DFT results

In experiments on Cu2GdSi2 (I4/mmm), the ordered moment is 7.2 μB (polycrystal, for Gd, 2 K, neutron powder diffraction). N12 predicts that Cu2GdSi2 (space group I4/mmm, #139) has an average DOS within approximately ±0.2 eV of the Fermi level of 0.353 states/eV per atom, a spin polarisation near the Fermi level of -30.36 % and a largest on-site spin moment of 6.686 μB.

r2SCAN+SOC predicts that the (001) face of Mo5W6Nb (space group Immm, #71) (6.7 Å slab) has an average DOS within approximately ±0.2 eV of the Fermi level of 0.861 states/eV per atom.

HSE06 hybrid DFT gives the (001) face of InAu (space group Cmcm, #63) (6.4 Å slab) an average DOS within approximately ±0.2 eV of the Fermi level of 0.414 states/eV per atom.

r2SCAN meta-GGA gives the (010) face of MnTaTi4 (space group C2/m, #12) (6.6 Å slab) an average DOS within approximately ±0.2 eV of the Fermi level of 1.345 states/eV per atom.

WC gives the (11-20) face of ZrHfO (space group P3m1, #156) (6.5 Å slab) an average DOS within approximately ±0.2 eV of the Fermi level of 0.744 states/eV per atom.

r2SCAN meta-GGA predicts that the (101) face of Al4Ag (space group I4/mmm, #139) (5.7 Å slab) (remark: doubtful) has an average DOS within approximately ±0.2 eV of the Fermi level of 0.255 states/eV per atom.

r2SCAN meta-GGA gives the (101) face of Al3Cu2Ru (space group P4/mmm, #123) (14.2 Å slab) an average DOS within approximately ±0.2 eV of the Fermi level of 0.294 states/eV per atom.

MS0 predicts that the (010) surface of MgPd6Ag5 (space group Cmmm) (12.0 Å film) (remark: doubtful) has an average DOS within approximately ±0.2 eV of the Fermi level of 0.398 states/eV per atom.

DFT-LDA gives a (11-20) film of Y2C (about 7 Å thick, with Lu for the outermost Y) an average DOS within approximately ±0.2 eV of the Fermi level of 0.839 states/eV per atom.

r2SCAN+rVV10 predicts that the (110) surface of RhNi4 (space group I4/m) (11.9 Å film) has an average DOS within approximately ±0.2 eV of the Fermi level of 1.121 states/eV per atom, a spin polarisation near the Fermi level of -74.03 % and a largest on-site spin moment of 1.041 μB.

DFT (PBEsol) predicts that the (0001) face of Ni2Pd (space group P-3m1, #164) (12.4 Å slab) has an average DOS within approximately ±0.2 eV of the Fermi level of 1.592 states/eV per atom, a spin polarisation near the Fermi level of -73.48 % and a largest on-site spin moment of 0.777 μB.

r2SCAN meta-GGA gives the (100) surface of BaPtGa (space group P4/nmm) (6.9 Å film) an average DOS within approximately ±0.2 eV of the Fermi level of 0.556 states/eV per atom.